| crystal | space group | system | measured | functional | remark | result |
|---|---|---|---|---|---|---|
| Sn2SeS3 | - | neutral S antisite on the Se site in a sheet, 36-atom cell | - | HSE06 hybrid DFT | - | ionisation energy 7.11 eV |
| PtS2 | P-3m1 | ultrathin sheet, 2 layers | - | SevenNet-0+D3(BJ) (machine-learned potential) | - | energy of cleavage 0.63 J/m^2 |
| HgSbTe2 | P-6m2 | (11-20) slab, 10.3 Å film | - | DFT (PBE) | doubtful | E_surf -0.01 J/m^2 |
| MgZnCl4 | - | ultrathin sheet | - | AM05 | - | CBM depth below vacuum 3.15 eV |
| GaBSb2 | P3m1 | (11-20) slab, 6.0 Å film | - | DFT (PBEsol) | doubtful | density of states within about 0.2 eV of the Fermi energy 0.219 states/eV per atom |
| LiAg2Ga | Fm-3m | Hg substituting for Ga, 1 in 8 | - | DFT (PBEsol) | - | density of states within about 0.4 eV of the Fermi energy 0.269 states/eV per atom |
| Cd4SeS3 | Pm-3m | - | - | MACE-MPA-0 (machine-learned potential) | - | isotropic shear modulus μ (Hill approximation) 30.20 GPa; polycrystalline Young's modulus (Hill) 78.90 GPa; E_mix (ref. CdS and CdSe, both Fm-3m) 6.391 meV/atom; Poisson's ratio (Hill) 0.306; longitudinal sound speed in the polycrystalline material 4.242 km/s; transverse elastic wave velocity in the polycrystal 2.242 km/s |
| ScCu2GaO4 | P-3m1 | (11-20) surface, 4.6 Å film | - | r2SCAN+D3(BJ) | - | ionisation energy 4.30 eV |
| Ti3CN2 | P-3m1 | S substituting for N, 1 in 8 | - | MACE-MPA-0 (machine-learned potential) | - | ΔE_sub 2.27 eV |
| AlTaCSi | R3m | (11-20) slab, 7.6 Å film | - | r2SCAN meta-GGA | - | calculated band-gap energy 0.00 eV |
| SnPtTe4 | P2/m | neutral Sn antisite on the Pt site, 24-atom cell | - | PBE+D3(BJ) | - | mean radial displacement of the defect's first coordination shell (positive outward) 0.222 Å; maximum change in position of a host atom 0.234 Å |
| GaS | P6_3mc | ultrathin sheet, 1 layer | GaS (2H hexagonal, P63/mmc): band gap = 2.7 eV (few layers, 5 layers, spectroscopic imaging ellipsometry) | PBE0@PBE | - | calculated band-gap energy 4.02 eV |
| LaSO | Cmce | (110) slab, 13.4 Å film | - | DFT (PBEsol) | - | ionisation energy 3.39 eV |
| Cd4Se3S | P-43m | - | - | DFT (PBEsol) | - | ΔE_f -0.58 eV/atom |
| RuCoGa2 | P4/mmm | (110) slab, 8.2 Å film | - | r2SCAN meta-GGA | doubtful: it includes the strain energy of another functional's geometry | E_surf 1.76 J/m^2 |
| PtSeTe | P3m1 | neutral Te vacancy defect, 27-atom cell, from the pure elements | - | PET-OMat-S (machine-learned potential) | - | ΔE_f 1.78 eV |